{"compound": "As3CuZn4", "space_group": "#187", "method": "PBEsol", "N(E) within ~0.2 eV of EF [states/eV per atom]": 0.283}
{"compound": "Ag2NbZr", "space_group": "#38", "system": "in the ZrNbCu2 lattice", "method": "PBEsol", "N(E) within ~0.2 eV of EF [states/eV per atom]": 0.910, "mean magnitude of the group velocity on the Fermi surface [10⁵ m/s]": 2.238}
{"compound": "AgSb3", "space_group": "#221", "system": "in the AgBi3 lattice", "method": "LDA", "N(E) within ~0.2 eV of EF [states/eV per atom]": 0.795}
{"compound": "rock-salt lithium chloride", "space_group": "#225", "method": "GW (G0W0@PBE)", "calculated E_gap [eV]": 9.2, "experiment": "band gap = 9.5 eV (approximate, exciton absorption not clearly separated, optical absorption)"}
{"compound": "ZrS3", "space_group": "P21/m", "method": "r2SCAN+rVV10", "mean atomic volume [Å^3/atom]": 21}
{"compound": "CSTa2", "space_group": "#38", "system": "(001)-plane biaxial strain: +1.6%", "method": "PBEsol", "remark": "doubtful: the average over energy may be far from the value at the Fermi level itself, and can even change the other way", "N(E) within ~0.4 eV of EF [states/eV per atom]": 0.324}
{"compound": "CdMg2O4Zn", "space_group": "#123", "method": "r2SCAN", "lowest zone-centre optic mode frequency (negative when imaginary) [cm-1]": 115.0}
{"compound": "rhombohedral germanium monotelluride", "method": "PBE", "mean atomic volume [Å^3/atom]": 29, "experiment": "GeTe (Fm-3m): volume = 27.27 Å³/atom (diffraction)"}
{"compound": "C3Ta2Zr", "space_group": "#63", "method": "PBEsol", "mean atomic volume [Å^3/atom]": 11}
{"compound": "In3GaAs4", "space_group": "Cm", "method": "PBEsol", "remark": "without LO-TO splitting", "highest optical phonon frequency at Γ [cm-1]": 244}
{"compound": "EuSrVO4", "space_group": "I4mm", "system": "+2% uniaxial strain along [100]", "method": "PET-OMat-S (machine-learned potential)", "strain-induced change in total energy [meV per atom]": 1.403, "uniaxial stress σ (positive in tension) [GPa]": 1.720}
{"compound": "CrMoN2", "space_group": "P3m1", "method": "PBE", "N(E) within ~0.4 eV of EF [states/eV per atom]": 0.532}
{"compound": "In2Ga3As5", "space_group": "R3m", "system": "+2% biaxial strain in the (0001) plane", "method": "PBE", "mean atomic volume [Å^3/atom]": 27}
{"compound": "MoSe4W", "space_group": "#187", "method": "LDA", "ΔEf [eV atom⁻¹]": -0.7}
{"compound": "Cu2ZnGeSe4", "space_group": "I-4", "method": "PBE+D3(BJ)", "remark": "doubtful: it includes the strain energy of another functional's geometry", "ΔEf [eV atom⁻¹]": -0.3}
{"compound": "Al4MnOs", "space_group": "#123", "method": "PBE", "ΔEf [eV atom⁻¹]": -0.3}
{"compound": "MgZn3O4", "space_group": "P3m1", "method": "rSCAN", "calculated E_gap [eV]": 1.6, "experiment": "Mg0.25Zn0.75O (alloy, wurtzite, P63mc): band gap = 3.8 eV (film, 300 K, optical absorption)"}
{"compound": "HO3Ta", "space_group": "#167", "system": "external pressure of 4 GPa", "method": "PBE", "mean atomic volume [Å^3/atom]": 9}
{"compound": "GaInN3Y", "space_group": "#44", "system": "in the YInAlN3 lattice", "method": "HSE06@PBE", "calculated direct gap Eg,dir [eV]": 1.953}
{"compound": "AlBi2FeO6", "space_group": "#146", "method": "r2SCAN", "remark": "not the ground state", "unit-cell edge length a [angstrom]": 5.483, "c [angstrom]": 13.64, "crystal density [g/cm3]": 8.373, "avg. NN distance rNN [angstrom]": 1.989, "min. Al–1NN distance [angstrom]": 1.878, "distance from Al to its farthest first-shell neighbor [angstrom]": 1.978}
{"compound": "SSe3Sn2", "space_group": "#164", "method": "PBE", "remark": "doubtful", "N(E) within ~0.4 eV of EF [states/eV per atom]": 0.390}
{"compound": "Ti4C3N", "space_group": "Pm-3m", "method": "PBE", "mean atomic volume [Å^3/atom]": 10}
{"compound": "ZnO", "space_group": "F-43m", "method": "PET-OMat-S (machine-learned potential)", "G_Hill [GPa]": 41.21, "Hill Young's modulus EH [GPa]": 111.7, "C11 [GPa]": 156.9, "C12 [GPa]": 113.7, "C44 [GPa]": 63.38, "ν_VRH": 0.355, "experiment": "ZnO (P63mc): shear modulus = 45.6 GPa (ceramic, pore-free), Young's modulus = 123 GPa, Poisson's ratio = 0.358 (single crystal)"}
{"compound": "TlAsF6", "space_group": "R-3", "method": "r2SCAN+rVV10", "harmonic mean of the directional hole effective masses [mₑ]": 3.155}